DFT results

| Formula | Symmetry | Case | experiment | Method | Remark | Result |
|---|---|---|---|---|---|---|
| tetragonal Mo1 W1 | P4/mmm | superlattice with a 3 + 3 repeat | - | r²SCAN | - | electronic density of states near the Fermi level (within about 0.4 eV) 0.522 states/eV per atom; polycrystalline Poisson's ratio ν (Hill average) 0.303; longitudinal sound speed in the polycrystalline material 5.671 km/s; transverse wave speed c_T in a polycrystalline solid 3.014 km/s; θ_D from the mean sound velocity 399.9 K |
| rocksalt ScN | Fm-3m | - | bulk modulus 221 GPa (powder, synchrotron XRD in a diamond anvil cell to 53.9 GPa) | PET-OMat-S (machine-learned potential) | - | K_0 196 GPa |
| trigonal Bi1 Ge1 In1 Se1 | P3m1 | - | - | MACE-MPA-0+D3(BJ) (machine-learned potential) | - | cell volume per atom 30.1 Å³ per atom |
| orthorhombic Ag3 Cu3 Sn2 | Pmm2 | superlattice with a 1 + 1 repeat | - | AM05 | doubtful: it includes the strain energy of another functional's geometry | formation energy 0.03 eV/atom |
| 1T-HfS2 | P-3m1 | - | band gap 2.06 eV (20 K, transmittance and thermoreflectance) | M06-SX | - | computed band gap 2.11 eV |
| monoclinic Al2 Co1 Pt3 | Cm | - | - | PET-OMat-S (machine-learned potential) | - | K_0 175 GPa |
| orthorhombic In1 O1 P1 Zn1 | Pmc2_1 | - | - | revTPSS | - | electronic density of states near the Fermi level (within about 0.4 eV) 0.094 states/eV per atom |
| orthorhombic Ba1 Ca1 O4 | Cmme | superlattice with a 2 + 2 repeat | - | r²SCAN | - | effective mass of electrons 0.69 mₑ |
| tetragonal Co1 Ni1 W8 | P4/n | superlattice with a 2 + 2 repeat | - | GGA-PBEsol | - | cell volume per atom 14.8 Å³ per atom |
| cubic O1 Ti1 Y3 | Pm-3m | - | - | BEEF-vdW | doubtful: it includes the strain energy of another functional's geometry | formation energy -1.03 eV/atom |
| Ir2Rh4Al3Ga3 | Pmmm | 2 + 2 superlattice | - | PET-OMat-S (machine-learned potential) | - | cell volume per atom 13.8 Å³ per atom |
| Ba4Cu3Ag3 | P2/m | 1 + 1 superlattice | - | vdW-DF | doubtful: it includes the strain energy of another functional's geometry | formation energy -0.25 eV/atom |
| BaCaCuZn4Ge3 | P-4m2 | 2 + 2 superlattice | - | r²SCAN | - | formation energy -0.35 eV/atom |
| monoclinic C1 Ga1 Nb1 Ta1 | Pm | superlattice with a 1 + 1 repeat | - | PET-MAD-S 1.6 (machine-learned potential) | - | cell volume per atom 14.3 Å³ per atom |
| alpha-Ta2C | P-3m1 | - | formation enthalpy -51 kcal/mol (298 K) | OFR2 | - | formation energy -0.68 eV/atom |
| orthorhombic Pb1 Rh10 Sn1 | Cmmm | superlattice with a 1 + 1 repeat | - | GGA-PBEsol | - | formation energy -0.04 eV/atom |